Calculated properties

[GFN1-xTB (tight binding)] B2NP (space group Pmc21): mh* (harmonic average over directions) = 0.489 mₑ, G_Hill = 197.8 GPa, polycrystalline Young's modulus (Hill) = 464.8 GPa, Voigt-Reuss-Hill Poisson ratio ν_VRH = 0.175, theoretical Vickers hardness (Hv, empirical model) = 29.87 GPa
[r²SCAN] Cs3AgMoWO8 (space group P3m1) (remark: doubtful): me* = 4.36 mₑ
[SG4] cubic AlAs, ε_biax = -1.5% in the (001) plane: V/N = 22.4 A^3/atom; vs observed: unstrained AlAs (F-43m): volume = 22.67 Å³/atom (diffraction)
[GGA-PBEsol] Ta5Ru (space group C2/m): density of electronic states g(E) within roughly 0.2 eV on either side of the Fermi level = 0.676 states/eV per atom, G_Hill = 92.35 GPa, polycrystalline Young's modulus (Hill) = 244.5 GPa, Voigt-Reuss-Hill Poisson ratio ν_VRH = 0.324, longitudinal sound speed in the polycrystalline material = 4.625 km s⁻¹, transverse sound velocity vt of the polycrystalline aggregate = 2.361 km s⁻¹
[PBEsol+D3(BJ)] Al3PAs2 (space group I-4m2): minimum optical phonon frequency ω_min at the Γ point (imaginary modes negative) = 84.75 cm^-1
[HSE] monoclinic NiP2, ε_biax = +1.5% in the (010) plane (remark: doubtful: the k-points may have missed a band edge, or a crossing of bands): calculated minimum vertical band gap = 1.403 eV; vs observed: unstrained NiP2 (C2/c): optical gap = 0.73 eV (298 K)
[vdW-DF] Pd5Pb7 (space group I4mm): density of electronic states g(E) within roughly 0.4 eV on either side of the Fermi level = 0.457 states/eV per atom
[HSE] ZnInAlS4 (space group I-4) (remark: doubtful): mh* (harmonic average over directions) = 0.587 mₑ
[r2SCAN+SOC] Pt4AlGa3Ge4 (space group P-43m): V/N = 17.5 A^3/atom
[r²SCAN] ScIn2AlN4 (space group R-3m), under 2 GPa: V/N = 11.2 A^3/atom
[HISS] BeSe (space group P4/nmm), +0.5% uniaxial deformation along [100]: calculated band gap = 3.92 eV; vs observed: unstrained BeSe (adamantine, F-43m): band gap = 4.3 eV (300 K)
[r²SCAN] Cs2LiInCl6 (space group P-3m1): direction-averaged optical dielectric constant = 2.751, direction-averaged n(0) = 1.659, birefringence n∥ − n⊥ relative to the optic axis = 0.009
[GGA-PBEsol] Tl2HfBr2I4 (space group C2/m): V/N = 36.0 A^3/atom
[HSE] Ti3MoIr2 (space group Cmmm): elastic-constant Debye temperature TD = 443.6 K
[CHGNet 0.3.0 (machine-learned potential)] Ba3SrO4 (space group Pm-3m): V/N = 21.1 A^3/atom
[HSE] CsTlCaBrI3 (space group Imm2): ρ = 4.278 g/cm3, average nearest-neighbor distance ⟨dNN⟩ = 3.167 Å, a = 5.639 Å, b lattice parameter = 6.126 Å, unit cell dimension c = 18.83 Å, mean Tl-site bond distance (CN = 9) = 4.028 Å